Calculated properties

[r2SCAN] cadmium metaborate in Cccm, under uniaxial strain of -0.8% in the [100] direction: energy relative to the unstrained cell = 0.886 meV/atom, uniaxial stress, positive in tension = -3.772 GPa
[SG4] BeZnSe2 in R-3m: formation energy = -0.35 eV/atom
[PBEsol] Ga2Al5As5Sb2 in R3m: lowest optical phonon at the zone centre (negative if imaginary) = 32.41 cm⁻¹, mean lattice thermal conductivity at 300 K = 22.70 W/(m K), lattice thermal conductivity across the c axis at 300 K = 27.66 W/(m K), mean lattice thermal conductivity at 300 K with a single isotope of each element = 22.89 W/(m K)
[SevenNet-l3i5 (machine-learned potential)] Sc4SnO8 in C2/m: lowest optical phonon at the zone centre (negative if imaginary) = 91.43 cm⁻¹
[PBEsol] smithsonite (zinc carbonate) in R-3c (remark: without LO-TO splitting): highest zone-center phonon = 1401 cm-1 [measured: highest zone-centre phonon = 1408 cm⁻¹ (powder, Raman)]
[PBEsol] Al3SbAs2 in I-4m2: elastic constant C13 = 48.71 GPa, elastic constant C33 = 95.22 GPa, elastic constant C44 = 45.07 GPa, Poisson's ratio (Hill average) = 0.269, Vickers hardness (empirical estimate) = 5.325 GPa, longitudinal speed of sound in a polycrystal = 5.333 km/s
[PBEsol+D3(BJ)+U] Cd2Hg2ZnTe5 in R3m: computed band gap = 0.00 eV
[r2SCAN] ZnAg6Al in P-6m2: resistivity from phonons at 300 K (in the basal plane) = 8.145 μΩ cm, resistivity from phonons at 300 K (along c) = 5.511 μΩ cm, electron-phonon coupling constant λ = 0.334, electrons' mean free path at 300 K = 16.65 nm